Simulation summary

orthorhombic Tl$_{2}$SiTe$_{3}$ (Pnma) by vdW-DF-cx → ΔH$_{f}$ -0.15 eV atom⁻¹
monoclinic ordered Sr$_{0.75}$Ca$_{0.25}$B$_{2}$O$_{4}$(001) slab (P2) by r2SCAN → specific surface energy 0.38 J/m²
hexagonal Mg$_{2}$InB$_{2}$ (P6$_{3}$/mmc) by r2SCAN → calculated density 4.24 g/cm^3, signed distance to the hull of all other phases (positive above) 32 meV atom⁻¹, cohesion energy 3.77 eV atom⁻¹, electronic density of states at the Fermi level N(E$_{F}$) 0.19 per eV per atom
monoclinic Ca$_{3}$AgSn$_{3}$(20$\bar{1}$) slab (C2/m) by r2SCAN → E$_{vac}$ − E$_{F}$ 3.04 eV
rhombohedral ordered PbSe$_{0.5}$S$_{0.5}$ (R$\bar{3}$m), temperature: 900, bands: hse06, carriers: holes, doping: 19 by AMSET without the carriers' screening of phonons (r²SCAN's bands fitted to HSE06's, with spin-orbit coupling) → AMSET-calculated hole mobility μ$_{h}$ at 900 K 60 cm²/Vs, AMSET-calculated p-type mobility at 900 K along the axis with the second-highest mobility 62 cm²/Vs, fraction of hole scattering due to polar phonons in the pure crystal at 900 K 97 %, hole POP scattering rate at 900 K (undoped crystal) 161.8 per ps, hole mobility at p = 10¹⁹ cm⁻³ and 900 K (AMSET) 57 cm²/Vs, hole conductivity σ$_{p}$ from AMSET (10¹⁹ holes/cm³, 900 K) 106 S/cm
cubic ordered BeSe$_{0.75}$S$_{0.25}$ (P$\bar{4}$3m) by HSE06 → computed band gap E$_{g}$ 3.43 eV
tetragonal TiOSe (I4/m) by r²SCAN+rVV10 → shear modulus 40 GPa, modulus of elasticity in tension 105 GPa
orthorhombic TiV$_{3}$B$_{4}$ (Pmm2) by PBEsol → calculated density 5.50 g/cm^3, signed distance to the hull of all other phases (positive above) 7 meV atom⁻¹, electronic density of states at the Fermi level N(E$_{F}$) 0.30 per eV per atom
GaAl(H2S)BrCl5·H2O (P-1) by the Bethe-Salpeter equation (on r²SCAN's bands, from G0W0's gap) → computed excitation energy of the lowest bright exciton (using the G0W0 quasiparticle gap) 5.46 eV
tetragonal Zn$_{10}$Si$_{9}$As$_{12}$P$_{4}$Te$_{4}$ (I$\bar{4}$), gap: HSE06, wavelength: 800, thickness: 500 by r²SCAN with spin-orbit coupling, by independent particles and with the shift to HSE06's gap, at 800 nm → real part of the refractive index at 800 nm including spin-orbit effects (provided the direct gap exceeds the photon energy) 3.40, birefringence at 800 nm (if below the direct band gap, with SOC) 0.022
monoclinic Cu$_{3}$Ge$_{18}$O$_{32}$(100) slab (Cm) by r2SCAN → specific surface energy 0.29 J/m²
orthorhombic YOF(211) slab (Pbca) by r2SCAN → specific surface energy 0.89 J/m²
monoclinic Sr$_{7}$Mn$_{4}$O$_{15}$ (P2$_{1}$/c) by r²SCAN+U → largest local moment 2.49 μ_B, μ_0M_s 0.00 T, magnetic energy difference ΔE = E$_{other}$ − E$_{FM}$ (lowest-energy other order) -25 meV per magnetic atom
orthorhombic YIn$_{11}$N$_{12}$(130) slab (Cmc2$_{1}$) by r²SCAN+rVV10 → specific surface energy 1.68 J/m²
triclinic ZnHf$_{2}$Zr$_{3}$Ta$_{2}$O$_{16}$ (P1), temperature: 300 by HSE06 → c-axis lattice thermal conductivity at 300 K from the Boltzmann transport equation with HSE06 4.30 W m⁻¹ K⁻¹
trigonal Ga$_{2}$AlN$_{3}$ (P3m1) by r2SCAN → calculated density 5.22 g/cm^3, signed distance to the hull of all other phases (positive above) 18 meV atom⁻¹, cohesion energy 4.90 eV atom⁻¹
L12 Pd$_{3}$Pt by r2SCAN → V/N 15.0 Å3/atom
tetragonal CuIn$_{5}$Te$_{8}$ (I$\bar{4}$m2) by r²SCAN+rVV10 → bulk modulus B 33 GPa
tetragonal Sr$_{3}$MoO$_{5}$ (P4/mmm) by r²SCAN+rVV10 → ΔH$_{f}$ -2.83 eV atom⁻¹
cubic Mg$_{3}$Ni$_{20}$B$_{6}$ (Fm$\bar{3}$m) by r2SCAN → V/N 9.9 Å3/atom [experimental value: volume 10.18 Å³/atom (diffraction)]
hexagonal Zr$_{2}$BAs(10$\bar{1}$0) slab (P6$_{3}$/mmc) by r2SCAN → specific surface energy 1.61 J/m²
rhombohedral Ga$_{3}$VO$_{7}$(11$\bar{2}$3) slab (R3m) by r2SCAN (remark: may be polar) → specific surface energy 1.24 J/m²
orthorhombic GaAlTe$_{3}$ (Cmc2$_{1}$) by r2SCAN → V/N 32.2 Å3/atom
monoclinic Ni$_{2}$Rh$_{2}$Ir (C2/m) by r²SCAN+rVV10 → calculated density 13.71 g/cm^3, signed distance to the hull of all other phases (positive above) 42 meV atom⁻¹, cohesion energy 5.79 eV atom⁻¹, electronic density of states at the Fermi level N(E$_{F}$) 1.22 per eV per atom